| crystal | symmetry | case | theory | remark | calculated smallest direct gap [eV] | lab value |
|---|---|---|---|---|---|---|
| magnesium gallium selenide | I-42m | - | Hartree-Fock | - | 8.383 | MgGa2Se4 (defect chalcopyrite-like, tetragonal, I-4): band gap 2.96 eV (powder, 300 K, UV-Vis-NIR diffuse reflectance) |
| LiLa2CuO2S2 | P-4m2 | +0.8% biaxial strain in the (100) plane | evGW0@r2SCAN | - | 3.573 | - |
| magnesium cyanamide | P63/mmc | - | HISS | - | 6.074 | - |
| Ga2Al4P3As3 | P-4m2 | - | M06-2X | - | 4.189 | - |
| wurtzite gallium arsenide | P63mc | +1.5% isotropic strain within the (11-20) plane | WC | doubtful: the gap is so narrow that the bands may be crossed or inverted | 0.020 | unstrained GaAs (zincblende, F-43m): band gap 1.4 eV |
| magnesium acetylide | C2/m | - | PBEsol | - | 3.505 | - |
| ScZn3InO6 | R3m | at 4 GPa | HSE06 | - | 3.135 | - |
| ordered Sn0.5Ge0.5S2 | I-4 | - | HSE06 | - | 3.332 | - |
| cobalt phosphosulfide | Pmn21 | - | HSE06 | - | 1.897 | - |
| ordered In0.5Ga0.5As0.5Sb0.5 | Pmm2 | - | HISS | - | 0.670 | - |
| cesium hexabromoselenate | Fm-3m | - | PBEsol | - | 2.033 | - |
| Cu2CdGeS2Te2 | Fmm2 | - | r2SCAN | - | 0.231 | - |
| Cs4Li4PoTe3 | I4mm | - | HSE06 | - | 2.911 | - |
| Ag2CdGeS4 | I-4 | cell parameters taken from Ag2ZnGeS4 | HSE06 | - | 2.103 | unstrained Ag2CdGeS4 (orthorhombic, Pna2_1, Pna21): band gap 2.32 eV |
| Li2YAlO4 | I-42m | on the lattice of Li2LaAlO4 | WC | - | 4.587 | - |
| HPbSeCl | C2/m | under biaxial strain of +3% in the (001) plane, other dimensions fixed | HSE06 | - | 2.533 | - |